Calculated properties

compound  symmetry  case  theory  remark  result  measured
Ge4 Pr2 Zn1  Pnma, no. 62  wavelength: 633, thickness: 10  PBEsol, from the optical spectrum  -  ħω_p (Drude) 3.05 eV  -
Al1 Cl6 Cs2 Li1  P-3m1, no. 164  -  r2SCAN+rVV10  -  G-modulus 11 GPa; elastic modulus 28 GPa  -
Co16 Lu5 Zr3(001)  P-4m2, no. 115  -  r2SCAN  -  surface energy σ 1.9 J/m^2  -
Mn1 P5 Si1  Cm, no. 8  -  HSE06  -  theoretical band gap E_g 1.1 eV  -
BeCrP2O7  P21  -  r2SCAN+U  the magnetic order is undecided  maximum local moment m_max 3.10 μB; J_s 0.36 T; ferromagnetic stabilization energy relative to the lowest competing magnetic order 0.0 meV per magnetic atom  -
Au3 Rb1 S2  P-3m1, no. 164  -  HSE06  -  theoretical band gap E_g 2.6 eV  -
Li3NiIr5Zn  Cm  (201) surface, no spin  r2SCAN  -  surface energy σ 1.8 J/m^2  -
Ge1 In2 N4 Zn1  I-4, no. 82  -  r2SCAN+rVV10, Reuss's bound at 300 K  -  Reuss bulk modulus K_R at 300 K (r2SCAN) 159.5 GPa  -
W2Si3As3SeS3  P-6  -  r2SCAN+rVV10  -  bulk elastic modulus 43 GPa  -
Co7 Pt1  P-6m2, no. 187  -  r2SCAN  -  theoretical band gap E_g 0.0 eV  -
scandium oxybromide  Pmmn, no. 59  -  HSE06  -  theoretical minimum vertical gap between the valence and conduction bands 4.89 eV  -
Ni1 O3 V1  P-1, no. 2  double counting: following, bands: r2scan, kelvin: 600, wavelength: 633  r2SCAN+DMFT at 600 K with a U on the anions  as a metal, which may be false  paramagnetic gap from the DMFT optics calculation 0.0 eV; DMFT reflectance at 633 nm 14 %; DMFT absorption coefficient at 633 nm 3.2 per μm; ratio of DMFT to DFT optical spectral weight up to 0.5 eV 2 %; solar absorptance α_s of the smooth metallic surface (DMFT) 85 %; T_vis of a 10 nm metal film from DMFT 88 %  -
Y5ZnSe4  I4/m  (310) surface  r2SCAN  -  surface energy σ 0.7 J/m^2  -
Sn3O4  P21/c  -  r2SCAN+rVV10  -  G-modulus 35 GPa; elastic modulus 81 GPa  -
Hg2Mo2O7  P-1  -  r2SCAN  -  theoretical Kane energy parameter of the lowest vertical band-to-band transition 0.00 eV  -
Ba2 Mo1 O6 Ti1  Fm-3m, no. 225  -  r2SCAN  -  E_f -3.0 eV/atom  -
As1 Br1 I6 Mg2  C2/m, no. 12  -  r2SCAN with independent particles and HSE06's gap  -  Abbe number (ν_d) 8.2; difference in optical absorption threshold between polarizations 0.27 eV; high-frequency dielectric constant ε_∞ in the independent-particle approximation 4.85; photovoltaic efficiency limit for an absorber thickness of 500 nm 2.6 %; abs. coeff. (589 nm) 0.00 per μm  -
Al1 Fe1 O3  R3c, no. 161  -  r2SCAN+U  -  maximum local moment m_max 3.92 μB; J_s 0.00 T; ferromagnetic stabilization energy relative to the lowest competing magnetic order -138 meV per magnetic atom  Al1 Fe1 O3 (orthorhombic, Pna21): saturation moment per atom = 0.08 μB (powder, approximate, spontaneous magnetization per Fe)
Ga2 O5 Zn2  R3m, no. 160  -  r2SCAN  -  volumetric mass density 5.94 g/cm³; energy relative to competing phases 89 meV per atom; cohesive energy (E_coh) 4.38 eV/atom  -
Be2 N3 P1  Cmc21, no. 36  -  HSE06  -  theoretical minimum vertical gap between the valence and conduction bands 6.50 eV; volumetric mass density 3.25 g/cm³; energy relative to competing phases -160 meV per atom  -
Bi1 Ta3  P4/nmm, no. 129  -  r2SCAN+rVV10  -  volume per atom 21 Å³/atom  -
SrTiO3  R-3c  gap: G0W0, wavelength: 193, thickness: 500  G0W0@r2SCAN  -  theoretical target G0W0 bandgap for the scissors-shifted spectrum 3.68 eV  SrTiO3 (Pm-3m): band gap = 3.2 eV (bulk)
Ge1 Na1 Te2(100)  P2/m, no. 10  -  r2SCAN  -  electron work function 3.7 eV  -
perovskite CaCoH3  -  -  r2SCAN  -  theoretical minimum vertical gap between the valence and conduction bands 2.01 eV  -
In4 Mo1 Se10 Ta4  R3m, no. 160  -  rev-vdW-DF2  -  E_f -0.7 eV/atom  -
ZnSc9N10  P4/m  -  r2SCAN  -  average screening-induced shift of the scandium 2p3/2 level 1.51 eV  -
NiAs-type scandium monotelluride  P63/mmc, no. 194  -  PBEsol  -  net magnetization 0.0 μ_B/atom  -
boric oxide-II  -  -  r2SCAN  -  volumetric mass density 3.10 g/cm³; energy relative to competing phases 11 meV per atom; cohesive energy (E_coh) 6.71 eV/atom  density = 3.11 g/cm³ (B2O3-II); B2O3 (phase not stated): cohesive energy = 3145.7 kJ/mol (298.15 K, enthalpy of atomisation at 298 K)
Ag4 Au4 V1  I4/mmm, no. 139  -  r2SCAN  -  bulk elastic modulus 122 GPa  -
Sn4Sb  C2/m  -  r2SCAN  -  bulk elastic modulus 54 GPa  -
Ba1 N2 Zn2  I41/amd, no. 141  -  r2SCANh  -  net magnetization 0.0 μ_B/atom  -
MnB4  Pnnm  -  r2SCAN  -  volume per atom 7 Å³/atom  MnB4 (C2/m): volume = 7.33 Å³/atom (diffraction)